First-principles data

| crystal | symmetry | case | method | remark | theoretical smallest direct gap [eV] | experiment |
|---|---|---|---|---|---|---|
| Sn2PtS3Se3 | Cm | +1.6% (001) biaxial strain | HSE06@PBE | - | 1.728 | - |
| Bi2S3 | - | atomically thin sheet, uniaxial ε = +1.5% along the shortest lattice translation | PBE+D3 | - | 1.455 | - |
| HfSnO4 | Cmmm | uniaxial [010] strain of +2% | rSCAN | - | 2.947 | - |
| CdGeO2 | P4/nmm | in the unit cell of CdSnO2 | HSEsol | - | 2.703 | - |
| ZrSnSe4 | P-3m1 | - | GW (G₀W₀@PBE) | - | 1.472 | - |
| LaY2LuO6 | P3m1 | - | HSE06@PBE | - | 6.079 | - |
| 2H-CuGaO2 | P63/mmc | - | AM05 | - | 1.562 | CuGaO2 (Pna21): band gap = 1.47 eV (powder, diffuse reflectance absorption edge) |
| Ge6SSe2Te3 | C2/m | - | LDA | doubtful: the gap is so narrow that the bands may be crossed or inverted | 0.073 | - |